First-principles data

| formula | symmetry | case | functional | result | experimental value |
|---|---|---|---|---|---|
| CaAl2Si2-type Cd2BaAs2 | - | - | PET-MAD-S 1.6 (machine-learned potential) | directionally averaged lattice thermal conductivity κ_L at 300 K 3.066 W/m-K; κ_L (⊥ c, 300 K) 3.397 W/m-K; c-axis lattice thermal conductivity at 300 K 2.404 W/m-K; direction-averaged lattice contribution to the thermal conductivity at 300 K with every element isotopically pure 3.089 W/m-K | thermal conductivity 2.8 W/(m K) (polycrystal, 300 K, less the electrons' part), thermal conductivity 2.83 W/(m K) (polycrystal, 295 K, laser flash) |
| AlBN2 | No. 160 | -2% biaxial strain in the (11-20) plane | LDA | calculated E_g 2.96 eV | - |
| Al4OsRu | No. 65 | - | PBEsol | density 8.046 g cm⁻³; ⟨d_NN⟩ 2.593 Å; mean Os–neighbor distance (14 nearest neighbors) 2.784 Å; mean Ru–neighbor distance (14 nearest neighbors) 2.785 Å | - |
| RhAgSc2 | No. 123 | - | PET-OMAD-S (machine-learned potential) | G_VRH 41.69 GPa; VRH Young's modulus 111.4 GPa; highest phonon frequency at q = 0 for the cell used in the calculation 266.2 cm^-1; mixing energy relative to ScRh and ScAg in the Pm-3m structure 43.58 meV per atom; polycrystalline Poisson's ratio ν (Hill average) 0.337; longitudinal acoustic velocity (polycrystalline average) 4.877 km s⁻¹ | - |